InGaAlP3 (Imm2) by GFN1-xTB (tight binding) -> elastic Debye temperature θ_D 353.3 K
trigonal AlIn5As2Sb4 (P3m1) by DFT (PBE) -> a 4.536 Å, unit-cell parameter c 22.25 Å, ρ 5.187 g/cm^3, mean distance to the closest neighbouring atom 2.736 Å
orthorhombic Ti2SnO6 (C222) by DFT (PBE) -> lowest optical-branch frequency at the BZ center (negative for an imaginary mode) -33.18 cm⁻¹, ⟨ε_∞⟩ 3.183
tetragonal In3P2Sb (I-4m2), at 4.5 GPa by WC -> theoretical energy band gap 0.15 eV
rhombohedral GaZnPtBa (R3m) by DFT (PBE) -> electronic density of states near the Fermi level (within about 0.2 eV) 0.517 states/eV per atom, ⟨v_F⟩ 5.285 10⁵ m/s
rhombohedral InAu4Ge (R3) by PET-OMAD-S (machine-learned potential) -> bulk modulus B_0 118 GPa
trigonal ZrHgNSb (P3m1), on the lattice of HgTiNSb by DFT (PBE) -> ⟨v_F⟩ 2.739 10⁵ m/s
InAlO3 (R3c), +1.5% biaxial strain in the (11-20) plane by DFT (PBEsol) -> atomic volume 10.5 Å³ per atom
Na2Cu2MoO6 (C2) by DFT (PBEsol) -> ρ 4.519 g/cm^3, mean distance to the closest neighbouring atom 1.989 Å, a 5.840 Å, b lattice parameter 8.457 Å, unit-cell parameter c 6.019 Å, ∠(a, c) of the conventional cell 115.5 °
cubic ordered GaAs0.25P0.75 (P-43m) by SCAN (remark: doubtful: it includes the strain energy of another functional's geometry) -> enthalpy of formation -0.43 eV atom⁻¹
tetragonal Al4CoIr (P4/mmm) by MACE-MPA-0 (machine-learned potential) -> enthalpy of formation -0.56 eV atom⁻¹
Ti2Ni2GeSi (P21/m), +1% biaxial strain in the (010) plane by DFT (r2SCAN) -> atomic volume 13.5 Å³ per atom
GeSnSTe (P4/mmm) by DFT (PBEsol) -> ρ 5.812 g/cm^3, mean distance to the closest neighbouring atom 2.900 Å, a 4.102 Å, unit-cell parameter c 5.961 Å, average Ge-site bond length (6 nearest neighbors) 2.927 Å
orthorhombic ordered Zr0.8Hf0.2S2 (Immm) by DFT (r2SCAN) -> atomic volume 20.3 Å³ per atom
wurtzite aluminum arsenide (P63mc) by DFT (PBEsol) (remark: without LO-TO splitting) -> top zone-centre optical mode 357 cm⁻¹; vs lab value: AlAs (zinc blende, F-43m): highest zone-centre phonon = 363 cm⁻¹ (Raman)
Al2PAs (P3m1), +1.2% biaxial strain in the (0001) plane by PBEsol+D3(BJ) -> theoretical lowest direct band-gap energy E_dir 1.750 eV
γ-copper(I) iodide by GW (G0W0 from PBE) -> theoretical lowest direct band-gap energy E_dir 1.747 eV; vs lab value: band gap = 3.06 eV (sphalerite, 298 K)
rhombohedral ordered Ge0.5Si2.5N4 (R-3m), +1.5% biaxial strain in the (0001) plane, other dimensions held by DFT (PBEsol) -> lowest optical-branch frequency at the BZ center (negative for an imaginary mode) 210.9 cm⁻¹, ⟨ε_∞⟩ 5.671, n_avg (long-wavelength limit, mean over directions) 2.381, n_e − n_o 0.004
MnCr2O4 (F-43m), +2% biaxial strain in the (001) plane by DFT (PBEsol) -> net magnetization 0.86 μB per atom; vs lab value: unstrained MnCr2O4 (spinel, Fd-3m): saturation moment per atom = 0.171 μB
YSc2AlN4 (I-4m2), +1.5% biaxial strain in the (001) plane by DFT (PBEsol) -> ε_zz (z normal to the (001) plane) -0.804 %
rhombohedral AlAg5Sc2 (R-3m) by DFT (PBE) -> electronic density of states near the Fermi level (within about 0.2 eV) 0.609 states/eV per atom
orthorhombic AlInSc2N4 (Cmmm), +1% uniaxial strain along [100] by DFT (PBEsol) -> theoretical lowest direct band-gap energy E_dir 0.846 eV
monoclinic Al3CuNi2 (Pm) by SCAN -> electronic density of states near the Fermi level (within about 0.2 eV) 0.401 states/eV per atom
tetragonal ordered Hf0.5Zr0.5O2 (I41/a), +3% biaxial strain in the (001) plane by HSE06@PBE -> theoretical lowest direct band-gap energy E_dir 5.777 eV
hexagonal AlTa3C2 (P63/mmc) by DFT (r2SCAN) -> atomic volume 13.2 Å³ per atom; vs lab value: volume = 13.18 Å³/atom (293 K, diffraction)
orthorhombic WMoO5 (Amm2) by DFT (PBE) -> electronic density of states near the Fermi level (within about 0.2 eV) 0.293 states/eV per atom, near-E_F spin polarization 5.94 %
tetragonal InLi2Sb (P4/mmm) by PET-OMat-S (machine-learned potential) -> bulk modulus B_0 37 GPa
triclinic GaInSc2O6 (P1), P1 order with 50% unlike pairs by hybrid DFT (HSE06) (remark: doubtful: the cells may differ in a second way, such as a distortion that only some of them made, so their differences needn't come from the stated change) -> theoretical energy band gap 4.24 eV
monoclinic TlAuI4 (P21/c) by hybrid DFT (HSE06) -> theoretical energy band gap 0.67 eV
tetragonal Zn6K2O7 (P42/mnm), -0.75% biaxial strain in the (100) plane by DFT (PBEsol) (remark: doubtful: the cell's symmetry or starting geometry may have kept it from a lower structure) -> hole effective mass (harmonic mean over directions) 1.067 m_e, E(ε) − E(0) 0.749 meV/atom
BiSbSe2Te, 2D form, +4% uniaxial strain along a shortest lattice vector by DFT (PBEsol) -> E(ε) − E(0) 7.952 meV/atom, uniaxial stress as force per unit width (positive for tension) 2.103 N/m
CaSi (F-43m) by MACE-MPA-0 (machine-learned potential) -> enthalpy of formation 0.69 eV atom⁻¹; vs lab value: CaSi (Cmcm): formation enthalpy = -99.21 kJ/mol, or -0.5141 eV/atom (powder, 298 K, Knudsen effusion mass spectrometry and microbalance)